Calculated properties

With DFT (r2SCAN), we obtain for K2La2Ti3O10 (space group I4/mmm, #139) (face: (0 0 1)) a relative area of the {001} form in the equilibrium morphology of 70 %. With r²SCAN+U, we obtain for Li3Mg5Ti14Si2O32 (space group P1, #1) a largest local moment of 0.71 Bohr magnetons and a μ0M of 0.02 T. With DFT (r2SCAN), we obtain for a neutral missing O atom (v(O)) in Gd2Pd2O7 pyrochlore (O-rich chemical potentials) an energy of formation of 2.41 eV. With DFT (PBEsol), we obtain for Zr3Fe (space group I-42m, #121) a B0 of 119 GPa. When BaS2 (C2/c) is measured, the volume is 29.04 Å³/atom (diffraction). With HSE06+D3, we obtain for barium disulfide (BaS2) (space group P63/mmc, #194) a cell volume per atom of 32.6 Å³ per atom. With DFT (r2SCAN), we obtain for CdZnGe2P4 (space group I-4, #82) a B0 of 79 GPa. With DFT (r2SCAN), we obtain for Ti2Mo3N6 (space group P63/mcm, #193) (rich: N) a surface formation energy of the most favourable termination of the easiest face at the N-rich extreme of 1.75 J/m2. With hybrid DFT (HSE06), we obtain for Ag8NbP7N16 (space group C2, #5) a bandgap calculated with spin–orbit coupling (SOC) of 3.14 eV, a ρ_calc of 6.31 g/cc and an energy above the convex hull of competing phases of 169 meV per atom. With DFT (r2SCAN), we obtain for ThPt3Al2 (space group P6/mmm, #191) a B0 of 179 GPa. Calculations on Li4Sr4Ga3AlN8 (space group P1, #1) with DFT (r2SCAN) yield a ρ_calc of 4.64 g/cc, an energy above the convex hull of competing phases of 22 meV per atom and a cohesive energy Ec of 4.02 eV atom⁻¹. With r²SCAN+U, we obtain for Be2NiAl2GeO8 (space group Pmc21, #26) a B0 of 220 GPa. With r²SCAN+rVV10, we obtain for Ca12Mg6Sb4As2S9 (space group C2/m) a cell volume per atom of 24.5 Å³ per atom. Calculations on the (111) surface of Bi4Sb3Te (space group Pm, #6) with RPBE yield an E_surf of 0.15 J/m2. With DFT (r2SCAN), we obtain for LaZr35 (space group P-6m2) an enthalpy of formation of 0.02 eV atom⁻¹. With DFT (r2SCAN), we obtain for LiBeVO4 (space group I-4, #82) a cell volume per atom of 11.0 Å³ per atom. Calculations on LiMg2NiO4 (space group C2/m, #12) with r²SCAN+U yield a ρ_calc of 4.18 g/cc and an energy above the convex hull of competing phases of 2 meV per atom. With DFT (r2SCAN), we obtain for NaMg2Zr5N4 (space group P-3m1, #164) a B0 of 88 GPa. Calculations on Y2Ru3Ga (space group R-3m) with DFT (r2SCAN) (remark: the magnetic order is undecided) yield a total magnetic moment per atom of 0.33 μB/atom. Calculations on Be4HfN4 (space group P2/c, #13) with DFT (r2SCAN) yield a cell volume per atom of 8.6 Å³ per atom. Calculations on the (11-20) surface of ScZr2Ni2 (space group R-3, #148) (non-spin-polarized) with DFT (r2SCAN) yield an E_surf of 1.66 J/m2. With DFT (r2SCAN), we obtain for the (101) surface of TlAgF2 (space group Pnma) an ionization energy of 5.25 eV. Calculations on the (0001) surface of CsSc6S9 (space group P-31m, #162) with r²SCAN+rVV10 yield a vacuum work function of 1.95 eV. Experimentally, Mg2SiO4 (Pnma) has a band gap of 8.7 eV (forsterite, 300 K, normal-incidence specular reflectance). With DD-r²SCANH, we obtain for forsterite (dimagnesium silicate) (space group Pnma, #62) a calculated band gap of 9.03 eV. Calculations on MgSc6In7Te14 (space group R-3, #148) with r²SCAN+rVV10 yield a ρ_calc of 5.74 g/cc, an energy above the convex hull of competing phases of 27 meV per atom, a cohesive energy Ec of 3.83 eV atom⁻¹ and a DOS(EF) of 0.08 per eV per atom. Calculations on sodium lanthanum titanate (NaLaTi2O6) (space group Pmn21, #31) with DFT (r2SCAN) yield a calculated smallest direct gap of 2.64 eV. With r²SCAN+D4, we obtain for TiGe4Te5 (space group Cm, #8) a calculated smallest direct gap of 0.52 eV. As measured, Cu3N (Pm-3m) has a formation enthalpy of 17.8 kcal/mol (298 K). Calculations on Cu3N (space group Pm-3m) with hybrid DFT (HSE06) yield an enthalpy of formation of 0.20 eV atom⁻¹. With r²SCAN+U, at the ground state's structure, we obtain for BaLaSiO3N (space group P212121) an estimated energy separation from the Ce³⁺ 5d state to the conduction band minimum of 0.64 eV. With r²SCAN+rVV10, we obtain for C4HB3N3 (space group R-3m, #166) a B0 of 144 GPa. Calculations on B4As3P (space group I-42m, #121) with hybrid DFT (HSE06) yield a calculated smallest direct gap of 2.02 eV, a bandgap calculated with spin–orbit coupling (SOC) of 1.76 eV, a ρ_calc of 4.76 g/cc and an energy above the convex hull of competing phases of 23 meV per atom. With a learned potential, on slabs that it relaxed and DFT didn't, we obtain for O3-Na3Ni2SbO6 a ⟨γ⟩_Wulff (MLIP-relaxed slabs, not DFT-relaxed) of 1.08 J/m2, a percentage area of the dominant form in the equilibrium habit, from slabs optimised with a machine-learned interatomic potential and not DFT of 47 %, a flatness of the Wulff polyhedron based on surface slabs relaxed only with a machine-learned force field of 1.03, an elongation of the equilibrium crystal shape from slabs relaxed with a machine-learned potential rather than DFT of 1.03 and an ECS sphericity from MLFF-relaxed slabs without DFT relaxation of 0.89. Calculations on the (1-13) surface of Nb9Mo2C9 (space group P-1, #2) with DFT (r2SCAN) yield an E_surf of 1.91 J/m2.